Calculated properties

- Ac6IrO12 (R-3): r2SCAN shear modulus μ 45 GPa, Young's modulus of elasticity 120 GPa
- Hg2GeSiP4 (I-4), gap: HSE06, wavelength: 589, thickness: 500: r2SCAN with independent particles and HSE06's gap, at long wavelengths static refractive index in the independent-particle approximation 3.432, zero-frequency birefringence at the independent-particle level 0.044
- Ti5TaN6 (C2/m): r2SCAN ρ_0λ 6.4 10⁻¹⁶ Ω m², ρλ figure of merit along the optimum axis 6.1 10⁻¹⁶ Ω m², resistivity–mean free path product along the least favorable axis 6.6 10⁻¹⁶ Ω m², current spin polarization (I_maj − I_min)/(I_maj + I_min) 0.00 %
- (211) PtPb2 surface (I4/mcm): r2SCAN vacuum work function 4.00 eV
- Y2IrGe (Amm2), spin-orbit: if heavy: the Boltzmann equation for a metal (r2SCAN, scaled by Ziman's formula, with PBEsol's spin-orbit correction) electron-phonon resistivity at 77 K in the Ziman approximation 14.09 uOhm cm
- Ba3Ti3O6(BO3)2 (P-62m): r2SCAN electronic part of the relative permittivity at the r²SCAN level 4.59
- K2TeO3 (potassium tellurite) (P-3): HSE06, of the electrons alone, at long wavelengths birefringence magnitude 0.052, optical index n 1.602
- NdScO3 (Pnma): PBE0 average volume per atom 12.9 Å^3/atom [lab value: volume 12.91 Å³/atom (diffraction)]
- Mg6Se5S (C2/m): HSE06 formation energy per atom -1.43 eV per atom
- Hg3BeS4 (I-42m): the Bethe-Salpeter equation for an X-ray absorption spectrum (on r2SCAN's bands) Bethe–Salpeter Be 1s photoabsorption cross section at the lowest-energy peak 3.30 Mb
- NdAlTeO6 (P-31c): HSE06 (remark: 4f levels left out) calculated E_g^dir 5.73 eV
- CsErCdTe3 (Cmcm): r2SCAN+rVV10 average volume per atom 36.4 Å^3/atom [lab value: volume 36.59 Å³/atom (293 K, diffraction)]